Calculated properties

first transition state in the aqueous cleavage of the Si-O bond of SiF3-OSi(NH2)3 (a cluster model of silicon oxynitride) by water, 3 further explicit waters, in pure water, associative path; at this point: Si-O forms / ωB97M-V/SMD//B3LYP-D4 / Wiberg bond order between the central Si and the leaving O 0.81 / IAO partial charge of the central Si 2.11 e / IAO charge on the leaving O -1.01 e / Wiberg bond index of the forming Si–O bond 0.08
gas-phase dissociative ionization e⁻ + Al(iPr) → Al⁺ + iPr + 2 e⁻ / r2SCAN-D4//ωB97X-D3(BJ) (remark: not checked against measurements) / thermochemical threshold E_th(0 K) 8.42 eV
silicon (100) surface in the 2×1 reconstruction with one bromine atom at each end of every dimer, etch step (*Si)2(*SiBr)SiBr + HF(g) → (*Si)2(*SiBr)SiF + HBr(g) (HF replacing Br), 1.18 nm² cell / transition-state theory on r2SCAN+rVV10 (remark: this method missed its lab check on barriers) / common logarithm of the rate in s⁻¹ per empty site for crossing the barrier from the gas at 1 Torr and 25 °C -11.0 / common logarithm of the rate in s⁻¹ per empty site for crossing the barrier from the gas at 1 Torr and 250 °C -5.0 / common logarithm of the rate in s⁻¹ per empty site for crossing the barrier from the gas at 1 Torr and 600 °C -1.7 / log10 of the elementary-step rate constant in s⁻¹ from the adsorbed state at T = 25 °C -4.9 / log10 of the elementary-step rate constant in s⁻¹ from the adsorbed state at T = 250 °C 2.6
amorphous In-Zn oxide (In:Zn = 5:1), O atom (bonded to 4 In and 1 Zn; 2.87 Å from the defect) at interstitial H (charge -1; as H on metal; nearest metals In at 1.9 Å, In at 1.9 Å, Zn at 2.8 Å, Zn at 2.9 Å and In at 3.1 Å) / LAK on r2SCAN geometries (remark: such values missed their lab check; a learned potential made the glass; usually not the lowest form at this charge; includes a lasting rearrangement of the glass) / C_Q(¹⁷O) 1.66 MHz
the reaction Al(CH3)F* → AlF* + CH3* on Al-terminated RuAl(100) / RPBE//rev-vdW-DF2 / E_TS − E_IS, with the adsorbed reactant as initial state 0.74 eV
amorphous gallium-zinc oxide (2:1 Ga:Zn), Zn atom (bonded to 4 O; 2.83 Å from the defect) at interstitial H (charge +1; as a hydroxyl; nearest metals Zn at 2.3 Å, Ga at 2.4 Å, Zn at 2.6 Å, Zn at 2.8 Å and Ga at 3.1 Å) / r2SCAN meta-GGA (remark: not checked against measurements; a learned potential made the glass; without the cell's charged background, about 0.2 eV higher per unit of positive charge; with the core hole its sign may differ) / initial-state ΔBE(Zn 1s) vs. the Zn mean in the defect-free film -0.10 eV / Zn 1s binding energy shift in the initial-state approximation, relative to the same atom without the defect 0.30 eV
cubic Ag2ScAl in Fm-3m, #225 / RPBE / unit-cell edge length a 6.679 Å; vs experimental value: a = 6.564 Å
Ruddlesden-Popper Sr2TiO4 with 2 La for Sr and 2 Al for Ti in 4 formula units, lowest arrangement found, stress-free, space group Pmma, the ideal Ruddlesden-Popper cell's axes a ≤ b / PBEsol on r2SCAN+rVV10 geometries (remark: not checked against measurements) / mean Born effective charge Z*_aa of Al 3.83 e / average Born effective charge of Al along the b axis 3.83 e / mean Born effective charge Z*_cc of Al 3.07 e / mean Born effective charge Z*_aa of Ti 5.32 e / average Born effective charge of Ti along the b axis 5.32 e / mean Born effective charge Z*_cc of Ti 4.90 e
the reaction SiClN(C(CH3)(NCH3))(CH3)* → Me-amd* + SiCl* on Sc/Si-terminated ScSi(010) (axes c < a < b), Me-amd: N,N'-dimethylacetamidinate / harmonic transition-state theory on RPBE//rev-vdW-DF2 (remark: the program warned about an electronic state; a bond is so stretched that an adsorbate may be little more than its pieces; the barrier may be far too high, as the path may not begin at the reactant's lowest pose; no saddle was found on the path; further bonds break past the saddle) / log10 of the backward rate constant in site⁻¹ s⁻¹ at 300 °C and unit coverages -5.0
isolated neutral N–Zn atom pair, lowest electronic state found, relative to the separate atoms / scalar-relativistic PBE0 (remark: not checked against measurements) / interatomic potential at 0.9 Å 47.82 eV / interatomic potential at 1 Å 29.71 eV / interatomic potential at 1.1 Å 18.17 eV / interatomic potential at 1.2 Å 10.76 eV / interatomic potential at 1.3 Å 6.148 eV / interatomic potential at 1.4 Å 3.365 eV
tetragonal CaZn2Al2 in I4/mmm, #139, r2SCAN structure / LAK + Boltzmann transport with a constant mean free path (remark: not checked against measurements) / three-axis average of the transverse orbital MR at a field-mean free path product of 100 T nm 1.2 % / three-axis average of the transverse orbital MR at a field-mean free path product of 1000 T nm 32 % / orbital LMR at B × MFP = 100 T nm (mean of three axes) 0.64 % / orbital LMR at B × MFP = 1000 T nm (mean of three axes) 13 %
t-HfO2 (100) slab in vacuum (P42/nmc, 8 cation layers), indexed on a 3.6 × 3.6 × 5.2 Å cell, with 3 H2O taken up on each face per 37 Å² cell / r2SCAN on r2SCAN+rVV10 geometries (remark: not checked against measurements; it may have no barrier to the lower form; some molecules are loosely bound and turn easily; sensitive to the arrangement of H; only metastable) / vacuum-level difference ΔE_vac between the two sides (absolute value) 0.01 eV